Computed values

formula	space group	system	method	remark	net magnetization [μ_B/atom]	experimental value
tetragonal Fe3Ni5	No. 123	-	optB88-vdW+SOC	-	1.3	-
orthorhombic ZrCuAl	No. 74	on the lattice of TiCuAl	PBEsol	-	0.1	-
hexagonal Y3MnAl3Si2	No. 189	-	r²SCAN	-	0.3	-
trigonal RbMnBiCl6	No. 149	on the lattice of CsMnBiCl6	HSE06	-	0.6	-
melilite-type Ba2CuGe2O7	-	-	WC	doubtful: the run may have ended in a false, metastable or unconverged electronic or spin state	0.0	-
tetragonal CsMnOSe	No. 129	on the lattice of TlMnOSe	BEEF-vdW	-	1.0	-
monoclinic Cs3RbRhO4	No. 8	+3.6% shear strain between [010] and [100]	LDA	-	0.3	-
tetragonal MgPt2Ni	No. 123	spins alternating (100) planes	PBEsol	doubtful	0.2	-
tetragonal ZrTa2Fe3	No. 123	+2.4% biaxial strain in the (001) plane	SCAN	-	0.4	-
ZnCdMnNbO6	P1	spins alternating (001) planes	PBEsol	-	0.0	-
cubic CsMnC3N3	No. 225	-	HSE06	-	0.1	-
Sr3MnN3	P63/m	spins alternating (0001) planes	mBEEF	-	0.0	-
orthorhombic MnFe3PdNi3	No. 44	-	r²SCAN	-	1.9	-
hexagonal LaNi5 (lanthanum pentanickel)	No. 191	on the lattice of PuNi5	PBEsol	-	0.2	-
monoclinic MoPt2S6	No. 12	on the lattice of MoPt2Se6	HSE06	-	0.2	-
tetragonal Mn2Ga5	No. 127	+3.6% biaxial strain in the (110) plane	PBEsol	-	0.6	unstrained Mn2Ga5 (P4/mbm): saturation moment per atom 0.3871 μB (magnetisation measurement)